{"formula": "InGa3AsSb3", "sg": "No. 8", "case": "at 1.5 gigapascals", "xc": "r²SCAN+SOC", "computed bandgap energy [eV]": 0.00}
{"formula": "ZnTe", "sg": "No. 181", "case": "biaxial ε_∥ = +1.2%, (11-20) plane", "expt.": "unstrained ZnTe (sphalerite, F-43m): band gap = 2.2 eV", "xc": "DFT-r2SCAN", "computed bandgap energy [eV]": 0.97}
{"formula": "Al5P3Sb2", "sg": "No. 160", "xc": "v2-sregTM", "computed bandgap energy [eV]": 0.52}
{"formula": "IrRh5Ni3", "sg": "No. 157", "case": "at the lattice parameters of Co5IrNi3", "xc": "AM05", "computed bandgap energy [eV]": 0.00}
{"formula": "SiC", "sg": "No. 136", "case": "-3% strain along the [100] axis, no transverse cell relaxation", "expt.": "unstrained SiC (6H, P63mc): band gap = 3.0 eV (298 K)", "xc": "evGW@r²SCAN", "computed bandgap energy [eV]": 3.22}
{"formula": "Sr2Ca2Zn2P2BiSb", "sg": "No. 8", "xc": "DFT-HSE06", "computed bandgap energy [eV]": 0.74}
{"formula": "Cs2HgBr3Cl", "sg": "No. 8", "xc": "DFT-HSE06", "computed bandgap energy [eV]": 3.30}
{"formula": "Cs3KAu2P2", "sg": "No. 6", "xc": "PBEsol+D3", "computed bandgap energy [eV]": 0.60}
{"formula": "HfSn2Se5Te", "sg": "No. 8", "xc": "r²SCAN+SOC", "computed bandgap energy [eV]": 0.00}
{"formula": "Sn2ZrSe6", "sg": "No. 148", "case": "under biaxial strain of -3.6% in the (0001) plane, other dimensions fixed", "xc": "r²SCAN-L", "computed bandgap energy [eV]": 0.39}
{"formula": "CsLiSnBr4Cl2", "sg": "No. 5", "xc": "DD-r²SCANH", "computed bandgap energy [eV]": 5.19}
{"formula": "BaMgO2", "sg": "No. 129", "case": "at 12 gigapascals", "xc": "DFT-PBEsol", "computed bandgap energy [eV]": 2.72}
{"formula": "B2NP", "sg": "No. 122", "case": "+2% [100] uniaxial strain", "xc": "DFT-r2SCAN", "computed bandgap energy [eV]": 2.52}
{"formula": "Li2BaSiO4", "sg": "No. 121", "xc": "TASK", "computed bandgap energy [eV]": 7.34}
{"formula": "TaMo8", "sg": "I4/mmm", "case": "+2.25% shear strain between [001] and [100]", "xc": "HSE12", "computed bandgap energy [eV]": 0.00}
{"formula": "LiC2O2", "sg": "No. 12", "case": "biaxial ε_∥ = +1%, (010) plane", "xc": "HISS", "computed bandgap energy [eV]": 4.20}
{"formula": "TaRuCu2", "sg": "No. 139", "xc": "WC", "computed bandgap energy [eV]": 0.00}
{"formula": "RbLiO", "sg": "No. 129", "xc": "DFT (LDA)", "computed bandgap energy [eV]": 0.67}
{"formula": "CaO", "expt.": "band gap = 7.0 eV (NaCl type, approximate value)", "xc": "DFT-PBEsol", "computed bandgap energy [eV]": 3.55}
{"formula": "NaBaHgBi", "sg": "No. 216", "xc": "DFT-r2SCAN", "computed bandgap energy [eV]": 1.00}
{"formula": "MgZn2O3", "sg": "No. 119", "case": "biaxial ε_∥ = +2%, (001) plane", "expt.": "MgZn2O3 (alloy, P63mc): band gap = 3.99 eV (film, optical transmission)", "xc": "DFT-HSE06", "computed bandgap energy [eV]": 3.13}
{"formula": "Ti6PtSn2", "sg": "No. 189", "xc": "DFT-r2SCAN", "computed bandgap energy [eV]": 0.00}
{"formula": "NiGa2Se4", "sg": "I-4", "xc": "DFT-HSE06", "remark": "doubtful", "computed bandgap energy [eV]": 0.86}
{"formula": "Mg3ZnSe4", "sg": "R-3m", "xc": "DFT-PBEsol", "computed bandgap energy [eV]": 0.83}
{"formula": "Ti6InSn2", "sg": "No. 189", "xc": "DFT-HSE06", "computed bandgap energy [eV]": 0.00}
{"formula": "ZnS", "sg": "No. 156", "expt.": "ZnS (sphalerite, F-43m): band gap = 3.6 eV (at Γ)", "xc": "DD-r²SCANH", "computed bandgap energy [eV]": 3.91}
{"formula": "Nb4InGa", "sg": "No. 12", "xc": "DFT-r2SCAN", "computed bandgap energy [eV]": 0.00}
{"formula": "LuZr3N4", "sg": "No. 221", "xc": "WC", "computed bandgap energy [eV]": 0.00}
{"formula": "Sc2SSe2", "sg": "No. 71", "case": "biaxial ε_∥ = -1.5%, (001) plane", "xc": "r²SCAN0", "computed bandgap energy [eV]": 1.99}
{"formula": "CdZn5S3Te3", "sg": "No. 156", "xc": "DFT-HSE06", "computed bandgap energy [eV]": 0.62}
{"formula": "Ni2AgZn", "sg": "No. 123", "xc": "DFT-HSE06", "computed bandgap energy [eV]": 0.00}
{"formula": "In6PSb5", "sg": "No. 21", "case": "at 2 gigapascals", "xc": "r²SCANh", "computed bandgap energy [eV]": 0.74}